hexagonal HgO in P3121 by r²SCAN+D4 → volume 16.4 Å³/atom; vs lab value: HgO (Imm2): volume 16.13 Å³/atom (diffraction)
ZnNi$_{2}$O$_{4}$ in I4$_{1}$/a by r²SCAN+U → shear modulus 69 GPa, Young's modulus 185 GPa